Simulation summary

Q: What does r2SCAN+D3(BJ)-ATM give for Se on the P site (site 2 of 6) in Ga2B2P3Sb [P1] (1/12 substitution) (remark: doubtful: it includes the strain energy of another functional's geometry)?
A: The energy of substitution is 1.18 eV.

Task: estimate the r2SCAN+SOC result for Cu on the Zn site (site 1 of 5) in HgZn5Se6 [P1] (1/20 substitution) (remark: doubtful: it includes the strain energy of another functional's geometry).
Answer: energy of substitution 1.71 eV

Q: What does SevenNet-l3i5 (machine-learned potential) give for I on the Te site (site 3 of 5) in TlGe3SbTe5 [Cm] (1/15 substitution)?
A: The energy of substitution is -0.25 eV.

Task: estimate the r2SCAN-L result for Ti2MoAu [Fm-3m].
Answer: electronic density of states near the Fermi level (within about 0.4 eV) 0.875 states/eV per atom

Q: What does r2SCAN+D3(BJ)-ATM give for a (100)-oriented surface of Cs3TaO4 [I-42m] (thickness t = 9.2 Å)?
A: The surface energy is 0.42 J m-2.

Task: estimate the M06-SX result for a neutral Pd monovacancy in half-Heusler TiPdGe (48-atom supercell).
Answer: calculated maximum bandgap in the neighbourhood of the Fermi energy 0.520 eV and calculated E_gap (HOMO-LUMO) 0.520 eV

Q: What does HSEsol give for Na on the Lu site (site 2 of 2) in X1-lutetium orthosilicate (1/8 substitution)?
A: The calculated maximum bandgap in the neighbourhood of the Fermi energy is 3.734 eV, the calculated E_gap (HOMO-LUMO) is 1.906 eV, the net spin magnetisation per cell is 2 μ_B and the maximum site-projected spin moment is 0.517 μ_B.
Experimentally, undoped Lu2SiO5 (C2/c) has an optical gap of 6.6 eV (8 K).

Q: What does r2SCAN give for Sn5GeSi4 [Cm]?
A: The a-axis length is 7.393 Å, the b lattice parameter is 21.24 Å and the cell length c is 4.280 Å.

Task: estimate the vdW-DF-cx result for SiSe [Cmc21].
Answer: conduction-band effective mass 0.47 mₑ

Task: estimate the PBEsol result for the (100) surface of MnNiCu2 [I-4m2] (7.2 Å film).
Answer: surface energy 2.16 J m-2

Task: estimate the HSE06 result for Ti4IrCo [P4/mmm].
Answer: calculated E_g 0.00 eV

Q: What does r2SCAN give for a neutral Sn vacancy in SnGe11 [R3] (48-atom cell, Sn-rich)?
A: The ΔE_f is 2.73 eV.